| Compound | Symmetry | System | Functional | Calculated band gap [eV] | measured |
|---|---|---|---|---|---|
| CuPt-ordered Ga2PAs | - | [0001] axis strained by +2.4%, remaining dimensions unchanged | DFT-LDA | 0.32 | unstrained Ga2PAs (alloy, F-43m): band gap = 2.0 eV (300 K) |
| Sc2Al3B3N8 | Pm | - | DFT-LDA | 2.01 | - |